{"compound": "Sc₅Mg₄Cu", "space_group": "No. 123", "method": "DFT (r2SCAN)", "average volume per atom [Å^3/atom]": 22.0}
{"compound": "Y₄Mg₃Ru₂", "space_group": "No. 10", "method": "DFT (r2SCAN)", "average volume per atom [Å^3/atom]": 25.1}
{"compound": "C₆H₅N₂NaO₆", "space_group": "No. 5", "method": "r2SCAN+rVV10", "average volume per atom [Å^3/atom]": 9.7, "observed": "volume 10.05 Å³/atom (203 K, diffraction)"}
{"compound": "Ni5Pd7", "space_group": "C2/m", "method": "DFT (r2SCAN)", "average volume per atom [Å^3/atom]": 13.4}
{"compound": "Pd9AuGa2", "space_group": "P4/mmm", "method": "DFT (r2SCAN)", "average volume per atom [Å^3/atom]": 14.9}
{"compound": "Y₄Rh₇P₆", "space_group": "No. 229", "method": "DFT (r2SCAN)", "average volume per atom [Å^3/atom]": 16.0}
{"compound": "Sc₂FeZn₆", "space_group": "No. 12", "method": "DFT (r2SCAN)", "average volume per atom [Å^3/atom]": 15.9}
{"compound": "C₁₀H₁₃N₅O₄", "space_group": "No. 4", "method": "r2SCAN+rVV10", "average volume per atom [Å^3/atom]": 8.9}
{"compound": "TiTaMnFe", "space_group": "P4mm", "method": "DFT (r2SCAN)", "average volume per atom [Å^3/atom]": 13.5}
{"compound": "BaTiTeO₆", "space_group": "No. 163", "method": "DFT (r2SCAN)", "average volume per atom [Å^3/atom]": 15.1}
{"compound": "Mg₅Pd₃", "space_group": "No. 189", "method": "DFT (r2SCAN)", "average volume per atom [Å^3/atom]": 17.2}
{"compound": "Y₂Cu₃Ga₅", "space_group": "No. 72", "method": "DFT (r2SCAN)", "average volume per atom [Å^3/atom]": 17.1}
{"compound": "Na₆OCl₄", "space_group": "No. 167", "method": "DFT (r2SCAN)", "average volume per atom [Å^3/atom]": 20.7}
{"compound": "BaLa₂CrN₄", "space_group": "No. 63", "method": "DFT (r2SCAN)", "average volume per atom [Å^3/atom]": 17.6}
{"compound": "technetium(III) bromide", "space_group": "No. 193", "method": "r2SCAN+rVV10", "average volume per atom [Å^3/atom]": 27.7, "observed": "TcBr3 (Pmmn): volume 26.39 Å³/atom (149 K, diffraction)"}
{"compound": "CsBa₂BiO₅", "space_group": "No. 71", "method": "DFT (r2SCAN)", "average volume per atom [Å^3/atom]": 19.5}